Calculated properties

r2SCAN run on Ag₄Al₃ (space group Immm, No. 71) (remark: without LO-TO splitting) finished: highest-frequency Γ mode without LO–TO splitting = 286 cm^-1
r2SCAN run on RbMoSeO6 (space group P312), +3% uniaxial strain along [11-20], other dimensions held finished: computed E_gap = 0.0 eV
r²SCAN+D3(BJ) run on O1-NiO2 (space group P-3m1), +1.6% uniaxial strain along [1-100] finished: lowest optical phonon frequency at Γ (imaginary shown as negative) = 523.4 cm^-1
r2SCAN run on LaNi₂In (space group R-3m, No. 166) finished: bulk resistivity at room temperature = 29 uOhm cm
r2SCAN run on CuBiO4 (space group I-4) finished: V/N = 14 Å3/atom
rev-vdW-DF2 run on Mo4Pt3Cu (space group Cmm2) finished: N(E) within ~0.2 eV of EF = 0.656 states/eV per atom
HSE06+D3 run on ZrS2 (space group P63mc), +3% uniaxial strain along [11-20] finished: computed E_gap = 1.9 eV; vs experiment: unstrained ZrS2 (phase not stated): band gap 1.68 eV (indirect)
HSE06 run on HfTiAu₂ (space group P4mm, No. 99) finished: N(E) within ~0.2 eV of EF = 0.405 states/eV per atom, mean Fermi velocity ⟨vF⟩ = 5.511 10⁵ m/s
r²SCAN+D3(BJ)-ATM run on Cs₂SCl₄Br₂ (space group I4/mmm, No. 139) (remark: doubtful: it includes the strain energy of another functional's geometry) finished: formation enthalpy = -1.3 eV/atom
r2SCAN run on PbSi₃ (space group C2/m, No. 12), keeping the GeSi₃ lattice finished: ⟨dNN⟩ = 2.308 Å, ⟨d⟩ from the Pb site to its 4 NNs = 2.540 Å
PBEsol run on PdNiAuIn (space group Pmmm), -3% biaxial strain in the (001) plane, other dimensions held (remark: doubtful) finished: mean Fermi velocity ⟨vF⟩ = 4.393 10⁵ m/s
HISS run on CuAu-type InMg finished: computed E_gap = 0.0 eV
PBEsol run on Ga₅PAs₄ (space group I-4m2, No. 119), (001) in-plane biaxial strain of +0.8% finished: V/N = 22 Å3/atom
PET-OMat-S (machine-learned potential) run on AgCuIn₂Se₄ (space group I-42m, No. 121) finished: formation enthalpy = -0.4 eV/atom
r2SCAN run on In₄Al₂As₃Sb₃ (space group P3m1, No. 156) finished: formation enthalpy = -0.3 eV/atom
PBEsol run on Zr₂InGa (space group P4/mmm, No. 123) finished: formation enthalpy = -0.5 eV/atom
r2SCAN run on Pb₃Zn₂Se₅ (space group C2/m, No. 12) finished: V/N = 28 Å3/atom
HSE12 run on BeCd₃TeS₃ (space group R3m, No. 160), keeping the BeHg₃TeS₃ lattice finished: computed minimum vertical band gap = 2.300 eV
HSE06+D3 run on WCl6 (space group R-3), at 4 GPa finished: V/N = 22 Å3/atom; vs experiment: WCl6 (R-3) at ambient pressure: volume 25.50 Å³/atom (diffraction)
HSE06+D3 run on TeCl3 (space group Cm) (remark: without LO-TO splitting) finished: highest-frequency Γ mode without LO–TO splitting = 341 cm^-1
PBEsol0 run on Cs₂SrZn₂S₄ (space group C2/m, No. 12) finished: computed E_gap = 4.0 eV
PET-OMat-S (machine-learned potential) run on NbV₃Au₃ (space group P6mm, No. 183) (remark: not the ground state) finished: V/N = 17 Å3/atom
LDA run on HfPt₂SSe₅ (space group P3m1, No. 156) (remark: doubtful: it includes the strain energy of another functional's geometry) finished: formation enthalpy = -0.7 eV/atom
r²SCAN+D3(BJ)-ATM run on LuSb₂O₄Cl (space group P4/mmm, No. 123) finished: formation enthalpy = -2.2 eV/atom